Hf3ZrO8 (space group P1) by BEEF-vdW => atomic volume 12 Å³ per atom
BrGeI$_{2}$In (space group Cm, No. 8) by PET-MAD-S 1.6 (machine-learned potential) => atomic volume 37 Å³ per atom
SrSnO$_{3}$ (strontium stannate) (space group R$\bar{3}$c, No. 167) by TPSS => formation energy per atom -2.3 eV per atom
HfAg2 (space group P6/mmm), on the lattice of HfCu2 by DFT-r2SCAN => average nearest-neighbor distance ⟨d$_{NN}$⟩ 2.569 angstrom, Ag-site bond length averaged over the 3 nearest neighbours 2.439 angstrom
CuNb$_{2}$OS$_{5}$ (space group P1, No. 1), ε_[010] = +1.5%, uniaxial by DFT-r2SCAN (remark: doubtful: two programs disagree under PBEsol) => shortest O–neighbor distance in the first coordination shell 1.848 angstrom
inverse Heusler Mn$_{2}$RuSn (space group F$\bar{4}$3m, No. 216) by DFT-HSE06 => formation energy per atom -0.2 eV per atom
delafossite silver aluminate (space group R$\bar{3}$m, No. 166), +0.5% (0001) biaxial strain by DFT (LDA) => energy relative to the unstrained structure 0.477 meV atom⁻¹, half-trace of the in-plane stress tensor (compression negative) 1.936 GPa
SnGe7 (space group P3m1) by DFT-PBEsol (remark: without LO-TO splitting) => maximum zone-center phonon frequency (no LO-TO splitting) 276 1/cm; vs expt.: Ge0.875Sn0.125 (alloy, diamond cubic, biaxially strained, Fd-3m): highest zone-centre phonon 291.1 cm⁻¹ (film, 300 K, Raman spectroscopy)
ZrReSe3Te (space group P3m1), at 4 GPa by optB88-vdW => density of states N(E) averaged over approximately E$_{F}$ ± 0.2 eV 0.709 states/eV per atom
ClF$_{5}$Ge$_{2}$ (space group I4mm, No. 107) by DFT-PBEsol => computed E$_{g}$^dir 3.432 eV
Ba$_{3}$O$_{9}$Sc$_{4}$ (space group R$\bar{3}$, No. 148) by vdW-DF-C09 => computed energy gap 3.5 eV
AlAs$_{2}$B$_{5}$N$_{4}$ (space group P3m1, No. 156) by DFT (LDA) (remark: doubtful: it includes the strain energy of another functional's geometry) => formation energy per atom -0.4 eV per atom
MgSc$_{2}$Ta (space group Cmmm, No. 65) by PET-MAD-S 1.6 (machine-learned potential) (remark: without LO-TO splitting) => maximum zone-center phonon frequency (no LO-TO splitting) 212 1/cm
Ca$_{2}$MgNSb (space group P4/mmm, No. 123) by DFT-HSE06 => atomic volume 21 Å³ per atom
Ag$_{3}$AuNi$_{2}$ (space group P4/mmm, No. 123) by DFT-HSE06 (remark: doubtful) => atomic volume 16 Å³ per atom
C$_{3}$Ta$_{2}$V$_{2}$ (space group R3m, No. 160) by DFT-PBEsol => K$_{0}$ 279 GPa
Au$_{3}$Co (space group P4/mmm, No. 123) by DFT-HSE06 (remark: not the ground state) => density of states N(E) averaged over approximately E$_{F}$ ± 0.2 eV 0.241 states/eV per atom, spin polarisation in the vicinity of the Fermi level -10.26 %, largest local magnetic moment (spin contribution) 2.465 Bohr magnetons
r-boron nitride (space group R3m, No. 160), pressure: 4.5 GPa by rev-vdW-DF2 => atomic volume 8 Å³ per atom; vs expt.: BN (F-43m) at ambient pressure: volume 5.91 Å³/atom (diffraction)
BaMgSc$_{2}$ (space group Fm$\bar{3}$m, No. 225) by LDA+SOC => formation energy per atom 0.3 eV per atom
NbTa4 (space group I4/mmm) by DFT-PBEsol (remark: without LO-TO splitting) => maximum zone-center phonon frequency (no LO-TO splitting) 192 1/cm
tetragonal scheelite bismuth vanadate, +2% strain along [001], no Poisson relaxation by DFT-HSE06 => computed E$_{g}$^dir 3.446 eV
NbRu$_{6}$Ta$_{3}$ (space group Amm2, No. 38) by DFT-PBEsol => longitudinal sound velocity v$_{l}$ (polycrystalline) 5.183 km/s, isotropic aggregate V$_{S}$ 2.434 km/s, θ$_{D}$ from the mean sound velocity 328.2 K
Y2Pt3AuAl2 (space group P3m1) by DFT-r2SCAN => intrinsic resistivity at 300 K 22 μΩ cm
Se$_{3}$Sn$_{4}$Te (space group R$\bar{3}$m, No. 166), -0.75% (0001) biaxial strain by DFT-PBEsol => cell length a 4.237 angstrom, cell length c 41.96 angstrom, volumetric mass density 6.410 g/cm3, average nearest-neighbor distance ⟨d$_{NN}$⟩ 2.990 angstrom, shortest Se–neighbor distance in the first coordination shell 2.972 angstrom, longest Se bond length in the first coordination shell 2.976 angstrom
Al3W2Mo (space group P2/m) by r²SCAN+SOC => density of states N(E) averaged over approximately E$_{F}$ ± 0.2 eV 0.536 states/eV per atom
Al$_{2}$Ga$_{2}$InSb$_{5}$ (space group Imm2, No. 44) by DFT-r2SCAN => electron band mass 0.05 m_0
Cs2BaSrF6 (space group Fm-3m) by DFT-r2SCAN => computed energy gap 6.6 eV
Ag$_{3}$Pt$_{4}$ (space group I4/mmm, No. 139) by HISS => atomic volume 16 Å³ per atom
B$_{2}$ScW (space group Amm2, No. 38) by DFT (LDA) => density of states N(E) averaged over approximately E$_{F}$ ± 0.2 eV 0.339 states/eV per atom, mean carrier speed at the Fermi energy 4.811 10⁵ m/s
GeHfSe$_{4}$ (space group I4$_{1}$/a, No. 88) by r²SCAN+D3(BJ) => density of states N(E) averaged over approximately E$_{F}$ ± 0.4 eV 0.230 states/eV per atom
2H-vanadium diselenide by LDA (VWN) => net magnetic moment μ 0.2 μ_B/atom
ordered In0.6Ga0.2Al0.2P (space group R3m, No. 160), on the lattice of In3GaAlAs5 by DFT-r2SCAN => computed E$_{g}$^dir 0.699 eV